DFT results

Within r2SCAN, ZrTa63N64 (space group Fm-3m, no. 225) is found to have a volume of 10.7 A^3/atom.
Within r2SCAN, B20 NiSi (space group P2_13, no. 198) is found to have a volume of 11.1 A^3/atom. In the lab, NiSi (Pnma) shows a volume of 12.15 Å³/atom (diffraction).
LaPd2Au (space group P4/mmm, no. 123) was studied in r2SCAN, where its volume equals 19.6 A^3/atom.
Within r2SCAN, ScIn17Al6O36 (space group P1, no. 1) is found to have a volume of 11.8 A^3/atom.
Within r2SCAN, Mg3Zn12SnS16 (space group I-43m, no. 217) (spin-restricted) is found to have a volume of 20.9 A^3/atom.
Within r2SCAN, wurtzite-kesterite Cu2ZnSiS4 is found to have a volume of 17.9 A^3/atom. In the lab, Cu2ZnSiS4 (Pmn21) shows a volume of 18.26 Å³/atom (296 K, diffraction).
Within r2SCAN, HfAs2 (space group Pnma, no. 62) is found to have a volume of 18.7 A^3/atom.
CsGeI3 (space group R3m) was studied in r²SCAN+rVV10, where its volume equals 42.0 A^3/atom. When it is measured, the volume is 42.79 Å³/atom (293 K, diffraction).